Compound & Symmetry & System & Functional & Remark & Result & experiment \\
\hline
scandium aluminate & R3c & - & GGA-PBE & - & ρ 3.969 g/cm³; mean nearest-neighbour distance 1.927 angstrom; cell parameter a 5.106 angstrom; unit-cell parameter c 13.34 angstrom; average nearest-neighbor distance at the 6-coordinate Sc site 2.137 angstrom & ScAlO3 (perovskite, Pnma): density 4.28 g/cm³ \\
Ti₃NiSi₄ & Pmc2₁ & - & LDA & - & average volume per atom 14 Å³ per atom & - \\
Sc₂Ge₂S₅ & P-3m1 & - & GGA-PBE & doubtful: it includes the strain energy of another functional's geometry & ΔE_f -1.1 eV atom⁻¹ & - \\
ZrPtS2Se2 & - & sheet & GGA-PBEsol & - & mean nearest-neighbour distance 2.477 angstrom; thickness between the outermost atoms 3.116 angstrom; cell parameter a 3.654 angstrom; unit cell dimension b 5.935 angstrom; average nearest-neighbor distance at the 6-coordinate Zr site 2.594 angstrom & - \\
hcp aluminum & - & initially HCP & EAM (force field) & - & average volume per atom 17 Å³ per atom & Al (Fm-3m): volume 16.41 Å³/atom (diffraction) \\
AlGaN2 & P4/mmm & -0.5% uniaxial strain along [110] & PBE+D3(BJ) & - & total (electronic + ionic) dielectric constant 30 & - \\
ScInN2 & I41/amd & - & GGA-PBEsol & - & harmonic average of the effective mass of holes over crystal directions 0.546 mₑ & - \\
TaMoN₂ & C2/m & - & GGA-PBE & - & mean density of states in a window of roughly ±0.4 eV centred on E_F 0.381 states/eV per atom & - \\
TlInTe₃ & R3m & - & LDA & - & c33 69.14 GPa; c44 6.40 GPa; Poisson's ratio (Voigt–Reuss–Hill average) 0.397 & - \\
In2AlP2As & P3m1 & - & r²SCAN & - & c33 140.9 GPa; c44 32.61 GPa; Poisson's ratio (Voigt–Reuss–Hill average) 0.277; Vickers hardness H_V from an empirical formula 5.612 GPa; polycrystalline longitudinal sound velocity 5.227 km s⁻¹; polycrystalline transverse sound velocity 2.905 km s⁻¹ & - \\
Li₆SbBi & R-3m & - & GGA-PBEsol & - & ΔE_f -0.6 eV atom⁻¹ & - \\
Li2AgSn & Fm-3m & - & r²SCAN & - & mean density of states in a window of roughly ±0.2 eV centred on E_F 0.279 states/eV per atom; average electron speed at the Fermi level 10.94 10⁵ m/s & - \\
TaWS₄ & - & nanosheet, uniaxial strain of +0.75% in the sheet plane, transverse to the shortest primitive vector & GGA-PBEsol & - & transverse in-plane strain ε_trans -0.188 % & - \\
PdNiGeSi & Pm & +0.8% uniaxial strain along [100] & MACE-MPA-0 (machine-learned potential) & - & average volume per atom 14 Å³ per atom & - \\
alumina & R3m & under biaxial strain of +1.5% in the (0001) plane & LDA & without LO-TO splitting & highest phonon wavenumber at q = 0 (without LO–TO splitting) 795 cm^-1 & unstrained Al2O3 (corundum, R-3c): highest zone-centre phonon 751 cm⁻¹ (ceramic, Raman backscattering) \\
Sn5SSe2Te2 & Imm2 & +3% biaxial strain in the (100) plane, other dimensions held & GGA-PBEsol & - & strain energy per atom 13.98 meV/atom; average of the two in-plane principal stresses (tension taken as positive) 2.474 GPa & - \\
LaZn₃Si₂ & P6/mmm & - & GGA-PBE & - & bulk modulus K 76 GPa & - \\
Fe₂SbTe & P-6m2 & under uniaxial strain of +1.6% in the [0001] direction, other dimensions fixed & GGA-PBEsol & - & mean density of states in a window of roughly ±0.2 eV centred on E_F 0.855 states/eV per atom; average electron speed at the Fermi level 3.197 10⁵ m/s; degree of spin polarisation around E_F -23.70 %; largest single-site spin moment (m_max) 1.263 μB; strain energy per atom 3.214 meV/atom; uniaxial stress σ (positive in tension) 3.724 GPa & - \\
Sn2CSi5 & Cmm2 & - & rSCAN & doubtful: it includes the strain energy of another functional's geometry & ΔE_f 0.4 eV atom⁻¹ & - \\
Sb₂B₃N₅ & R3m & uniaxial [0001] strain of -1% & GGA-PBEsol & - & mean transverse strain ε_trans 0.052 % & - \\
ScV2N2Br & P-6m2 & - & GGA-PBEsol & - & average volume per atom 13 Å³ per atom & - \\
ZrSSe & - & nanosheet, under an in-plane biaxial strain of +3% & rSCAN & - & electron band mass 0.61 mₑ & - \\
CaBeTiPb₂ & P4/nmm & - & LDA (VWN) & - & mean density of states in a window of roughly ±0.2 eV centred on E_F 0.820 states/eV per atom; degree of spin polarisation around E_F -16.83 %; largest single-site spin moment (m_max) 0.751 μB & - \\
PbHgS2 & R-3m & - & LDA & - & ρ 8.838 g/cm³; mean nearest-neighbour distance 2.773 angstrom; cell parameter a 4.003 angstrom; unit-cell parameter c 19.16 angstrom; average nearest-neighbor distance at the 6-coordinate Pb site 2.889 angstrom & - \\